Computed values

crystal, space group, theory, remark, formation energy per atom [eV/atom], experiment
U3Ru2NiAl3, P-62m, r2SCAN, doubtful, -0.5, -
Si8 Ta5 Ti1, No. 38, PET-OMAD-S (machine-learned potential), -, -0.4, -
Ag1 Cu3 Se8 Si2 Zn2, No. 5, PBEsol, -, -0.4, -
CoSi2, Pnnm, PET-OMat-S (machine-learned potential), -, -0.2, "CoSi2 (Fm-3m): formation enthalpy = -98.7 kJ/mol (powder, 298 K, Knudsen effusion mass spectrometry)"
Ni3 P2, No. 115, HSE06, -, -0.4, -
Cu2 Ge1 Hg1 S2 Se1 Te1, No. 8, PBEsol, -, -0.2, -
Nb1 Sn2 Te6, No. 12, HSE06, doubtful: it includes the strain energy of another functional's geometry, -0.2, -
Ca2 Ge1 Zn1, No. 225, PET-OMat-S (machine-learned potential), -, -0.5, -
Pt2 Te6 V1, No. 164, r2SCAN+D3(BJ), -, -0.4, -
Fe1 Mn1 V1 Zn1, No. 216, r2SCAN, doubtful, -0.1, -
Ge3 Pt2, No. 194, rSCAN, -, -0.3, -
Hg1 Mg2 S2 Se1, No. 160, vdW-DF-cx, doubtful: it includes the strain energy of another functional's geometry, -1.1, -
Fe1 Mn5 Ni6, No. 12, MACE-MPA-0 (machine-learned potential), -, 0.0, -
Ba2Ru2O7, Fd-3m, PBEsol, -, -1.7, -
Au1 La1, No. 221, AM05, doubtful: it includes the strain energy of another functional's geometry, -0.7, -
Au3 Nb1, No. 59, AM05, doubtful: it includes the strain energy of another functional's geometry, -0.1, -
Li3MgCr2Pd18, I4mm, r2SCAN, not the ground state, -0.3, -
La4Au3Ge, Pmm2, r2SCAN, -, -0.9, -
Pb1 Sr1 Te2, No. 123, RPA@r2SCAN, doubtful: it includes the strain energy of another functional's geometry, -1.2, -
Mo1 N2 Nb1, No. 187, r2SCAN, -, -0.8, -
Co1 Mn1 S2, No. 115, RPA@r2SCAN, "doubtful: a missing or small moment may come from starting with too little spin, or none", -0.5, -
Cd2 Ru1 Zr6, No. 189, SevenNet-l3i5 (machine-learned potential), -, -0.2, -
Al2 Mn3 Si1, No. 65, PBEsol, -, -0.3, -
Ge5 Mo1 Rh4, No. 123, SCAN, doubtful: it includes the strain energy of another functional's geometry, -0.3, -